HSE06 hybrid DFT run on Fe2P-type Pt2Ge (P-62m) finished: energy of formation = -0.5 eV per atom
revPBE+D3 run on Ni2NbAl (Fm-3m) finished: energy of formation = -0.5 eV per atom
vdW-DF2 run on pyrochlore O7Sn2Ta2 finished: energy of formation = -2.6 eV per atom
revPBE+D3 run on GdC2 (gadolinium dicarbide) (I4/mmm) finished: energy of formation = -0.2 eV per atom [measured: formation enthalpy -25 kcal/mol (298 K)]
r2SCAN meta-GGA run on rutile titanium dioxide (P4_2/mnm) finished: energy of formation = -3.3 eV per atom [measured: formation enthalpy -218 kcal/mol, or -3.151 eV/atom (rutile, 298 K)]
r2SCAN meta-GGA run on Zn2P2S6 (C2/m) finished: energy of formation = -0.5 eV per atom
PBE0 run on beta-CdTeO3 (Pnma) finished: energy of formation = -1.1 eV per atom [measured: CdTeO3 (phase not stated): formation enthalpy -645.6 kJ/mol (crystalline)]
revPBE+D3 run on cotunnite-type stannous chloride (Pnma) finished: energy of formation = -1.2 eV per atom [measured: formation enthalpy -79.1 kcal/mol (298 K)]
DFT (PBE) run on monazite lanthanum phosphate finished: energy of formation = -3.0 eV per atom [measured: formation enthalpy -1994 kJ/mol (powder, 298 K, oxide melt solution calorimetry)]
vdW-DF2 run on B2 MgY (Pm-3m) finished: energy of formation = -0.1 eV per atom [measured: formation enthalpy -0.1306 eV/atom (powder)]
MACE-MPA-0 (a learned potential that was trained on PBE), at its own relaxed structure and not DFT's run on epsilon-Cu3Sn (Cmcm) finished: energy of formation = 0.0 eV per atom [measured: Cu3Sn (ε): formation enthalpy -31 kJ/mol, or -0.081 eV/atom (298 K)]
rVV10 run on Nb3Br8 (R-3m) finished: energy of formation = -0.9 eV per atom
vdW-DF-cx run on As3Sn4 (R-3m) finished: energy of formation = -0.1 eV per atom
PET-MAD (a learned potential that was trained on r²SCAN), at its own relaxed structure and not DFT's run on Cu3Au-type Au3Pd finished: energy of formation = -0.1 eV per atom [measured: Au3Pd (alloy, Fm-3m): formation enthalpy -32 kJ/mol (298 K, direct reaction calorimetry)]
revTPSS run on CsCl-type AgSc finished: energy of formation = -0.3 eV per atom [measured: formation enthalpy -52.5 kJ/mol]
optB88-vdW run on Ba2In2Se5 (Pbca) finished: energy of formation = -1.3 eV per atom